compound  space group  functional  mean atomic volume [Å³/atom]  measured
Sb2AsS2  C2/m, monoclinic  r²SCAN+D4  25  volume 24.04 Å³/atom (diffraction)
KAlTe2 (potassium aluminum telluride)  I4/mcm, tetragonal  DFT-HSE06  33  -
ScMn2  Cmcm  DFT-r2SCAN  17  -
PaMoO5 (protactinium molybdenum oxide)  C2/c, monoclinic  DFT-HSE06  14  -